Compound; Space group; System; Method; Remark; Result; experiment
epsilon-In₂S₃; -; mercury dopant on an indium site, substitution level 1/12; GGA-PBEsol; -; "a-axis lattice constant 6.568 angstrom; c 17.64 angstrom; average distance from the dopant site to its 6 nearest neighbors 2.684 angstrom; volumetric strain based on volume per atom 0.303 %"; -
Sr₇CaIn₂Bi₂; Fmm2; -; GGA-PBE; -; "DOS within ~0.4 eV of E_F 0.738 states/eV per atom; alloy formation enthalpy from the P4mm parent compounds Ca₄InBi and Sr₄InBi -11.44 meV/atom"; -
SnPbGe₂Si₂₀; P1; -; PET-OMat-S (machine-learned potential); -; "speed of sound (shear waves, polycrystal) 3.924 km/s; Debye characteristic temperature from elastic data 462.7 K"; -
FeCoPtNi; Pmmm; -; GGA-PBE; -; "DOS within ~0.4 eV of E_F 0.769 states/eV per atom; spin polarization around the Fermi energy -44.60 %; largest single-site spin moment (m_max) 2.923 μ_B"; -
GeSnO₄(010) surface; Cmmm; 6.6-Å-thick slab; GGA-PBEsol; -; surface energy per unit area 0.97 J m⁻²; -
WIr3O8; Cmmm; As substituting for O (site 1 of 3), 1 in 16; GGA-PBE; -; DOS within ~0.4 eV of E_F 0.410 states/eV per atom; -
Na₂SO₄ (V); -; (001) slab, 15.6-Å-thick slab; HSE06@PBE; -; electron affinity (EA) 1.88 eV; -
hcp Ni; -; -; DFT-LDA; -; "DOS within ~0.2 eV of E_F 2.000 states/eV per atom; average Fermi velocity 1.957 10⁵ m/s; spin polarization around the Fermi energy -82.22 %; largest single-site spin moment (m_max) 0.636 μ_B"; Ni (Fm-3m): ordered moment = 0.62 μB (for Ni, neutron scattering)
MgSiN2; P3m1; (11-20) surface, 9.3 Å film; GGA-PBE; -; surface energy per unit area 0.79 J m⁻²; -
Ga₂Al₂N₂AsP; P2; -; GGA-PBEsol; doubtful; DOS within ~0.4 eV of E_F 0.085 states/eV per atom; -
LaCo₂Ge₂(101) surface; I4/mmm; 3.8-Å-thick slab; revPBE; -; work function 3.96 eV; -
In₅GaAs₅Sb; P3m1; neutral missing gallium atom, 48-atom host supercell; WC; doubtful; cell spin magnetic moment 0.989 μ_B; -
Bi₂Se₃; -; antimony dopant on a selenium site (3-fold site) in a sheet, 8.33% Sb-doped; WC; doubtful; work function 5.54 eV; -
Ga₂AsSb; P3m1; -; r²SCAN; -; "a-axis lattice constant 4.164 angstrom; c 6.879 angstrom"; -
InPb(112̄0) surface; R3̄m; 3.5-Å-thick slab; GGA-PBE; -; surface energy per unit area 0.39 J m⁻²; -
hexagonal CdTe; -; neutral missing cadmium atom, Te-rich environment, 36 atoms per supercell; MACE-MPA-0 (machine-learned potential); -; ΔE_f 0.42 eV; -
CdCl2; R-3m; sheet, 1 layer; HSE06@PBE; -; calculated electronic band gap 5.24 eV; bulk CdCl2 (R-3m): band gap = 6.4 eV (single crystal, near-normal-incidence reflectance)
NbMoN₂(112̄0) surface; P6̄m2; 7.2-Å-thick slab; GGA-PBE; doubtful: it includes the strain energy of another functional's geometry; surface energy per unit area 2.30 J m⁻²; -
TiPdAlAs; Pmn2₁; -; GGA-PBEsol; doubtful: it includes the strain energy of another functional's geometry; E_form -0.53 eV atom⁻¹; -
RuFe₂Ni(110) surface; P4/mmm; 4.2-Å-thick slab; GGA-PBEsol; doubtful: the cells may differ in a second way, such as a distortion that only some of them made, so their differences needn't come from the stated change; surface energy per unit area 2.39 J m⁻²; -
WFeCo2P2; Pmn21; (100) surface, 7.2 Å film; GGA-PBE; doubtful: it includes the strain energy of another functional's geometry; surface energy per unit area 2.44 J m⁻²; -
PtNiSi₂; Pmc2₁; -; DFT-LDA; doubtful: it includes the strain energy of another functional's geometry; E_form -0.65 eV atom⁻¹; -
Ga₆As₅Sb; P1; neutral arsenic self-interstitial, 24-atom supercell, referenced to the pure elements; GGA-PBEsol; doubtful; ΔE_f 2.42 eV; -
Sc₂V(112̄0) surface; P6̄m2; 11.7-Å-thick slab; GGA-PBEsol; -; "mean distance to the closest neighbouring atom 2.768 angstrom; film thickness measured between the outermost atomic centers 9.549 angstrom; min. internuclear distance 2.625 angstrom"; -
tau-Zr₂Co₂₁B₆; -; neutral missing cobalt atom (12-fold site), 29-atom host supercell; GGA-PBE; -; "mean radial shift ⟨Δr⟩ of the defect's first neighbours (negative if inward) -0.003 angstrom; maximum host-atom displacement 0.004 angstrom"; -
CuAl₃(111) surface; Pm3̄m; 6.8-Å-thick slab; GGA-PBE; -; calculated electronic band gap 0.00 eV; -
CaSr3; Pm-3m; (111) surface, 3.4 Å film; GGA-PBE; -; "mean distance to the closest neighbouring atom 4.176 angstrom; film thickness measured between the outermost atomic centers 0.000 angstrom; min. internuclear distance 4.176 angstrom"; -
NiAs-type ScTe; P63/mmc; Y substituting for Sc, under +1% of biaxial strain in the (0001) plane, 1 in 18; GGA-PBEsol; -; ΔE_sub -0.22 eV; -
PbSiN2; P3m1; sheet, 1 layer; PBE+D3(BJ); doubtful; electron affinity (EA) 4.64 eV; -
HfSn₃Se₂S₆; -; freestanding sheet; CHGNet 0.3.0+D3(BJ) (machine-learned potential); doubtful: the cell and its end members may not have kept one structure; mixing enthalpy ΔH_mix with respect to HfSn₃Se₈ and HfSn₃S₈ in the same 2D structure 1.281 meV/atom; -
Ge₂Si; I4/mmm; freestanding sheet, 1 layer thick; rev-vdW-DF2; -; work function 4.52 eV; -
MgCu; P4mm; (110) surface, 4.4 Å film; GGA-PBEsol; -; surface energy per unit area 1.01 J m⁻²; -